[optB88-vdW] Ta2CN in P-6m2: calculated band gap E_g = 0.00 eV
[r2SCAN] Al5Mn2Sc in I4/mmm, tetragonal, (100) slab, 5.9 Å thick: calculated band gap E_g = 0.00 eV
[optB88-vdW] WTaS2Se2 in R3m, rhombohedral (remark: doubtful: the average over energy may be far from the value at the Fermi level itself, and can even change the other way): density of states N(E) averaged over approximately E_F ± 0.4 eV = 0.365 states/eV per atom
[r2SCAN] AuPtHf2 in P2_1/m, monoclinic, (010) slab, 8.7 Å thick: density of states N(E) averaged over approximately E_F ± 0.2 eV = 0.757 states/eV per atom
[PBEsol] Ni5Pt3 in Cmmm, orthorhombic, neutral interstitial O atom (O_i), calculated in a cell of 32 atoms: density of states N(E) averaged over approximately E_F ± 0.4 eV = 1.507 states/eV per atom, spin polarization near the Fermi level = -38.75 %, largest local magnetic moment (spin contribution) = 0.702 μ_B
[LAK] nickel oxide in I4/mmm, tetragonal: net spin moment = 1.00 μB per atom
[r2SCAN] ZrAg3KSe3S in R3m, rhombohedral: ΔH_f = -0.88 eV atom⁻¹
[AM05] MnHf2Ba3O9 in P-3m1, trigonal: largest local magnetic moment (spin contribution) = 2.582 μ_B
[HSE06] Al3Pd in Pnma, orthorhombic, (100) slab, 13.4 Å thick: calculated band gap E_g = 0.00 eV
[r2SCAN] Ir5Rh3 in P4/mmm, Ag substituting for Rh (site 2 of 2), 16.7% Ag: density of states N(E) averaged over approximately E_F ± 0.4 eV = 1.086 states/eV per atom
[r2SCAN] TbSeO3Cl in Pnma, (010) surface, 7.0 Å film: valence band maximum below the vacuum level = 5.73 eV
[r2SCAN+rVV10] Sn6Ni4Y in I-42m, tetragonal, (001) slab, 9.3 Å thick: density of states N(E) averaged over approximately E_F ± 0.2 eV = 0.553 states/eV per atom
[SevenNet-0 (machine-learned potential)] Ga3AlNP3 in P3m1, neutral Ga-on-Al antisite, 32-atom cell, from the pure elements: formation energy = 0.46 eV
[HSE06] NbRu3Si2 in P4/mmm, Mo substituting for Nb, 1 in 4: density of states N(E) averaged over approximately E_F ± 0.4 eV = 0.370 states/eV per atom
[HSE06] AuSb2S2 in P21/m, sheet, 2 layers (remark: doubtful: the k-mesh, or the interpolation on it, may be too coarse): density of states N(E) averaged over approximately E_F ± 0.2 eV = 0.157 states/eV per atom
[PET-OMat-S (machine-learned potential)] Al2Co in P4/mmm, tetragonal, Pb atom occupying an Al lattice site (PbAl), on 1 of 16 sublattice sites: substitution energy E_sub = 2.14 eV
[HSE06] AlPSSe3 in P1, triclinic, neutral Se antisite on the S site (SeS), calculated in a cell of 36 atoms: calculated largest eigenvalue gap in the neighborhood of the Fermi level = 2.507 eV, calculated E_gap (HOMO-LUMO) = 2.507 eV
[r2SCAN] Pb2SeTe in C2/m, monoclinic, neutral Se antisite on the Pb site (SePb) (site 1 of 2), 36-atom supercell, referenced to the pure elements (remark: doubtful): formation energy = 1.99 eV
[PBEsol] Ag2ThBa2Se5 in C2/m, monoclinic: ΔH_f = -1.42 eV atom⁻¹
[r2SCAN] Mn4FeAl5 in P4/mmm, neutral Mn vacancy (site 2 of 2), 40-atom cell (remark: doubtful): density of states N(E) averaged over approximately E_F ± 0.4 eV = 0.531 states/eV per atom, spin polarization near the Fermi level = -37.02 %, net spin magnetic moment per cell = 40.65 μ_B, largest local magnetic moment (spin contribution) = 2.862 μ_B
[r2SCAN] HgCd2SeTe2 in C2, monoclinic, P atom occupying a Te lattice site (PTe), on 1 of 8 sublattice sites: lattice parameter a = 7.585 angstrom, unit cell dimension b = 4.454 angstrom, lattice parameter c = 10.21 angstrom, mean distance between the dopant and its 4 nearest neighbours = 2.543 angstrom, ΔV_atom/V_atom = -3.299 %
[r2SCAN+SOC] Pt2CuGa in I4/mmm, neutral Cu vacancy, 32-atom cell: density of states N(E) averaged over approximately E_F ± 0.4 eV = 0.273 states/eV per atom
[HSE06] rock-salt TaC in Fm-3m, Ga substituting for Ta, 1 in 27: density of states N(E) averaged over approximately E_F ± 0.4 eV = 0.227 states/eV per atom
[PBEsol] Ni5CoFe2 in Cmmm, orthorhombic: volume per atom = 10.6 Å^3/atom
[HSE06] gadolinium tetraboride in P4/mbm, tetragonal, Zr atom occupying a Gd lattice site (ZrGd), on 1 of 8 sublattice sites: density of states N(E) averaged over approximately E_F ± 0.4 eV = 0.099 states/eV per atom, spin polarization near the Fermi level = -6.59 %, net spin magnetic moment per cell = 49.02 μ_B, largest local magnetic moment (spin contribution) = 7.031 μ_B
[DD-r2SCANH] hexagonal cadmium telluride, S atom occupying a Te lattice site (STe), on 1 of 18 sublattice sites: calculated largest eigenvalue gap in the neighborhood of the Fermi level = 1.884 eV, calculated E_gap (HOMO-LUMO) = 1.884 eV; vs experiment: CdTe (P63mc): band gap 1.47 eV (film, UV-Vis absorption)
[SOGGA] CuRh2Zr in P4/mmm, tetragonal, neutral interstitial C atom (C_i), 32-atom supercell, referenced to the pure elements (remark: doubtful: it includes the strain energy of another functional's geometry): formation energy = -0.94 eV
[r2SCAN+SOC] Zn6SeTe5 in Cm, monoclinic, neutral Se antisite on the Te site (SeTe) (site 4 of 5), 36-atom supercell, referenced to the pure elements (remark: doubtful: it includes the strain energy of another functional's geometry): formation energy = -0.44 eV
[r2SCAN] TiMo2RuN4 in P-3m1, (11-20) surface, 7.1 Å film: work function = 4.12 eV
[PBEsol] Fe5Ni3 in R3m, Mo substituting for Fe (site 2 of 5), 20% Mo: density of states N(E) averaged over approximately E_F ± 0.4 eV = 1.223 states/eV per atom, spin polarization near the Fermi level = -32.87 %, net spin magnetic moment per cell = 11.45 μ_B, largest local magnetic moment (spin contribution) = 2.598 μ_B
[LDA] CrBiS3 in P-1, triclinic, Sn atom occupying a Bi lattice site (SnBi), on 1 of 6 sublattice sites (remark: doubtful: the moment doesn't fit the electron count, so bands are partly filled on this k-mesh): net spin magnetic moment per cell = 17.33 μ_B, largest local magnetic moment (spin contribution) = 3.270 μ_B
[PBEsol] ZnLaGe in Cmcm, orthorhombic: Debye temperature from elastic constants = 338.8 K